Calculated properties

[SevenNet-0 (machine-learned potential)] monoclinic HfO2 in P2_1/c, ε_biax = +1.5% in the (001) plane: strain energy per atom = 6.352 meV per atom, mean in-plane stress (negative in compression) = 5.742 GPa
[rigid-ion Morse (force field)] ZnAl2O4 spinel in Fd-3m, +2.25% uniaxial strain along [111], other dimensions held: strain energy per atom = 5.733 meV per atom, longitudinal stress in uniaxial tension (+) or compression (−) = 8.624 GPa
[LDA] ScY2AlO6 in R3: calculated E_g^dir = 4.639 eV
[r2SCAN+rVV10] RhCu in P6_3/mmc, constrained to the CoCu lattice (remark: doubtful): DOS within ~0.2 eV of E_F = 0.942 states/eV per atom, spin polarisation in the vicinity of the Fermi level = -31.42 %
[PBE] Fe2Co5Ni in P4/mmm: magnetic moment per atom = 1.67 μB/atom
[PBEsol] PtCu3 in Pm-3m: E_form = -0.13 eV per atom; vs measured: formation enthalpy -43.2 kJ/mol
[PBEsol] Sn2HgN2 in P4mm: DOS within ~0.2 eV of E_F = 0.272 states/eV per atom
[optB88-vdW] Ge3Si3N8 in R3: electron effective mass m* = 0.42 mₑ
[GLLB-SC] ZrSi2O6 in C222, +2% uniaxial strain along [100]: calculated E_g^dir = 9.047 eV
[PBEsol] yavapaiite-type BaGeP2O8, uniaxial strain ∥ [100]: -3%: strain energy per atom = 3.939 meV per atom, longitudinal stress in uniaxial tension (+) or compression (−) = -2.877 GPa
[PBE] HfWTi2O8 in Cmm2: V/N = 11.5 Å³/atom
[PBE] wurtzite InSb, (0001) in-plane biaxial strain of +1.6%, no out-of-plane cell relaxation: ⟨d_NN⟩ = 2.899 angstrom, shortest In–neighbor distance in the first coordination shell = 2.899 angstrom, longest In bond length in the first coordination shell = 2.906 angstrom
[LDA] CoAl in R-3m, spins antiparallel between neighbouring (10-11) planes (remark: doubtful: it includes the strain energy of another functional's geometry): ΔE vs. the FM-initialized calculation = -13.71 meV per Co atom
[PBE+U] NaFeF4 in P2_1/c: lattice constant a = 8.060 angstrom, lattice constant b = 5.415 angstrom, c = 7.644 angstrom, conventional unit cell angle β = 102.2 °; vs measured: a = 7.908, b = 5.351, c = 7.531 Å (diffraction, on the paper's own axes)
[r2SCAN] Al4As3P in P-43m: calculated E_g^dir = 1.714 eV
[PBE] MgZnO2 in C2/m: shortest distance between zinc and a neighbouring atom = 2.151 angstrom
[HSE06@PBE] AgBiS2 in R-3m: calculated VBM–CBM gap = 1.07 eV; vs measured: AgBiS2 (alloy, Fm-3m): band gap 0.98 eV (295 K, UV-Vis-NIR absorption)
[PBE+D3(BJ)] BiSbS3, 2D form: calculated VBM–CBM gap = 0.77 eV
[PBEsol0] In3BN4 in P3m1: calculated VBM–CBM gap = 1.77 eV
[HSE06@PBE] KAg2AsO4 in I-42m, uniaxial strain ∥ [110]: +3%: calculated VBM–CBM gap = 1.70 eV
[LAK] TiVS4 in P-3m1 (remark: doubtful: it includes the strain energy of another functional's geometry): E_form = -1.19 eV per atom
[PET-OMat-S (machine-learned potential)] wurtzite AlN in P6_3mc, uniaxial strain ∥ [0001]: +1.6%: V/N = 10.7 Å³/atom; vs measured: unstrained AlN (P63mc): volume 10.43 Å³/atom (diffraction)
[revPBE] Pt3NiSi4 in Pm: E_form = -0.58 eV per atom
[PET-MAD-S 1.6 (machine-learned potential)] Bi4TeSe3 in R-3m: E_form = -0.13 eV per atom